Q: What does r2SCAN give for cubic Ni2Si (Fm-3m) (fixed Pd2Si cell)?
A: The calculated band gap is 0.00 eV.
Measurements on unstrained Ni2Si (Pnma) find a band gap of 0 eV (metallic, no gap).

Task: estimate the HSE06 result for orthorhombic YAuTi2O6 (Pmn21).
Answer: calculated band gap 2.61 eV

Q: What does r2SCAN give for Cu2CdPb (Fm-3m)?
A: The calculated band gap is 0.00 eV.

Task: estimate the GW (G0W0 from PBEsol) result for rhombohedral ScTaPd2Sn2 (R3m).
Answer: calculated band gap 0.63 eV

Task: estimate the optB88-vdW result for trigonal Sn3N4 (P31c).
Answer: calculated band gap 0.55 eV
As measured, Sn3N4 (γ, spinel, Fd-3m) has a band gap of 1.55 eV.

Q: What does rev-vdW-DF2 give for PbBr2 (Cmce) (+2% biaxial strain in the (001) plane)?
A: The calculated band gap is 2.33 eV.
Measurements on unstrained PbBr2 (Pnma) find an optical gap of 3.93 eV (8 K, two-photon excitation spectroscopy).

Task: estimate the HSE06+D3(BJ)-ATM result for monoclinic Ge2SiN4 (Cc).
Answer: calculated band gap 4.13 eV

Q: What does LDA give for cubic Na2CdSi (F-43m)?
A: The calculated band gap is 0.00 eV.

Task: estimate the HSE06@PBE result for Ga3PAsSb (Imm2) (+1% biaxial strain in the (001) plane, other dimensions held).
Answer: calculated band gap 0.90 eV

Q: What does GW (G0W0 from PBEsol) give for rhombohedral ordered GaTe0.5Se0.5 (R3m)?
A: The calculated band gap is 1.01 eV.
In experiments on GaTe0.5Se0.5 (alloy, monoclinic, C2/m), the band gap is 1.8 eV (nanostructure, photoluminescence).

Task: estimate the HSE06 result for tetragonal ordered Sn0.75Ge0.25Se (P4/mmm).
Answer: calculated band gap 0.00 eV

Q: What does HSE06@PBE give for wurtzite BN (under uniaxial strain of -1.5% in the [0001] direction)?
A: The calculated band gap is 6.60 eV.
When unstrained BN (hexagonal, P63/mmc) is measured, the band gap is 6.4 eV (approximate).

Q: What does PBEsol give for orthorhombic SnSeS (Imma)?
A: The calculated band gap is 0.25 eV.
Measurements on SnSeS (alloy, P-3m1) find a band gap of 1.59 eV (nanostructure, diffuse reflectance).

Q: What does HSEsol give for rhombohedral SnPbSe2 (R-3m) (remark: doubtful: the step to a band edge, which was taken from another method's bands, may not hold here)?
A: The calculated band gap is 0.00 eV.

Task: estimate the PBE+SOC result for trigonal PtMoS2Te2 (P3m1).
Answer: calculated band gap 0.00 eV

Q: What does rev-vdW-DF2 give for NbSn2S3Se3 (P3m1)?
A: The calculated band gap is 0.00 eV.